Cu2InScO4 (space group P-3m1, no. 164) by PW91 (remark: doubtful) → directionally averaged hole effective mass (harmonic mean) 2.021 m0
SnMoO4 (space group Cmmm) by LDA → N(E) within ~0.2 eV of EF 0.391 states/eV per atom, near-EF spin polarization 63.38 %, largest local spin magnetic moment μ_spin 1.720 μB
RbCa4AsO3 (space group P-6m2, no. 187), +1.6% uniaxial strain along [0001] by PBE → lowest zone-center optical phonon frequency (negative if imaginary) -33.15 1/cm, average ε∞ 4.372, n∞ (orientational average) 2.091
CoNb2O6 (space group P4_2/mnm, no. 136) by PBE+U → magnetic moment 0.3 μB/atom
ordered Hf0.5Zr0.5O2 (space group Cmmm, no. 65), at 8 GPa by LDA → volume 12 Å³ per atom
In2ClBr (space group R-3m) by WC (remark: doubtful) → directionally averaged hole effective mass (harmonic mean) 0.242 m0
Pb2TiNbO6 (space group P4/mmm, no. 123) by PBEsol → heat of formation -2.2 eV atom⁻¹
CrVBi2 (space group P-3m1), +1.6% biaxial strain in the (0001) plane by SCAN → magnetic moment 1.3 μB/atom
ordered Hf0.25Zr0.75O2 (space group I-42m, no. 121), -0.75% biaxial strain in the (110) plane by PBEsol → energy relative to the unstrained structure 1.191 meV per atom, direction-averaged in-plane stress σip (positive for tension) -2.293 GPa
ordered In0.5Ga0.5As (space group P3m1, no. 156) by PET-OMat-S+D3(BJ) (machine-learned potential) → heat of formation -0.2 eV atom⁻¹
KCo4In2 (space group I4/mcm, no. 140) by PBE → cell length a 8.379 Å, unit-cell parameter c 7.514 Å
W3NbSi8 (space group C2/m, no. 12) by PET-OMat-S (machine-learned potential) (remark: without LO-TO splitting) → maximum zone-center phonon frequency (no LO-TO splitting) 416 1/cm
ordered Sn0.375Si0.125Ge0.5 (space group P-43m, no. 215), +1.6% biaxial strain in the (001) plane by PBE → volume 28 Å³ per atom
ZrSnS4, isolated sheet, on the lattice of ZrSnSe4 by PBE → E_vac − E_CBM 6.3 eV
Cd5SSe3Te (space group Imm2, no. 44) by PET-OMat-S (machine-learned potential) (remark: without LO-TO splitting) → maximum zone-center phonon frequency (no LO-TO splitting) 240 1/cm
ordered AlP0.5As0.5 (space group R3m, no. 160) by r2SCAN+D3(BJ) → theoretical band-gap energy 1.7 eV
Ca2FeSbO6 (space group P4/mmm) by SevenNet-0 (machine-learned potential) (remark: without LO-TO splitting) → maximum zone-center phonon frequency (no LO-TO splitting) 749 1/cm
InGa2AlO6 (space group R3, no. 146), +1.5% uniaxial strain along [1-100] by PBEsol → cell length a 5.128 Å, unit-cell parameter c 13.60 Å, theoretical density 6.135 g/cm^3, mean distance to the closest neighbouring atom 1.937 Å, minimum distance from In to its nearest neighbors 2.083 Å, distance from In to its farthest first-shell neighbor 2.288 Å
MgTiO3 (space group C2/m), +3% biaxial strain in the (001) plane, other dimensions held by PBEsol → directionally averaged hole effective mass (harmonic mean) 2.534 m0, energy relative to the unstrained structure 19.49 meV per atom, direction-averaged in-plane stress σip (positive for tension) 9.457 GPa
Ca2SnTiO6 (space group P4/mmm) by SevenNet-0 (machine-learned potential) → heat of formation -2.6 eV atom⁻¹
Ge2SnTiO6 (space group R3m, no. 160) by HSEsol → theoretical smallest valence-to-conduction band gap at the same k-point 2.943 eV
ZnTe, +1.2% biaxial strain in the (001) plane by PET-OMAD-S (machine-learned potential) → volume 28 Å³ per atom; vs measured: unstrained ZnTe (F-43m): volume 28.08 Å³/atom (diffraction)
CaMg2Bi2 (space group P-3m1), -4.5% uniaxial strain along [11-20] by WC (remark: without LO-TO splitting) → maximum zone-center phonon frequency (no LO-TO splitting) 238 1/cm
Y6ScAlN8 (space group C2/m, no. 12), -1% biaxial strain in the (001) plane by PBEsol → cell length a 21.62 Å, cell parameter along the b axis 3.307 Å, unit-cell parameter c 5.851 Å, theoretical density 5.723 g/cm^3, mean distance to the closest neighbouring atom 2.319 Å, minimum distance from N to its nearest neighbors 2.202 Å
cubic BaZrO3 by HSE06@PBE → theoretical smallest valence-to-conduction band gap at the same k-point 5.266 eV; vs measured: smallest direct gap 4.89 eV (cubic perovskite, UV-visible transmittance)
Fe5Ni (space group Cmmm, no. 65) by PBE → magnetic moment 1.9 μB/atom
rutile TiO2, +0.75% biaxial strain in the (001) plane by Buckingham (force field) → energy relative to the unstrained structure 1.580 meV per atom, direction-averaged in-plane stress σip (positive for tension) 3.305 GPa
TiYAl2O6 (space group P4/mmm, no. 123) by r2SCAN → N(E) within ~0.2 eV of EF 0.131 states/eV per atom, near-EF spin polarization 100 %, largest local spin magnetic moment μ_spin 1.042 μB
Li2GeWSe6 (space group R3, no. 146), on the lattice of Li2GeWS6 by PBEsol → N(E) within ~0.2 eV of EF 0.280 states/eV per atom
Ba2Si (space group Fm-3m, no. 225) by r2SCAN+D3(BJ) → theoretical smallest valence-to-conduction band gap at the same k-point 0.166 eV
NiSn4 (space group Ccce, no. 68) by PBEsol → theoretical band-gap energy 0.0 eV
rock-salt NbN by PBE → average Fermi velocity 8.258 10⁵ m/s